First-principles data

formula  system  theory  calculated smallest direct gap [eV]  experiment
3C-AlN  -1.5% axial strain in the [111] direction  PBE0  6.522  AlN (F-43m): smallest direct gap = 5.93 eV (film, spectroscopic ellipsometry)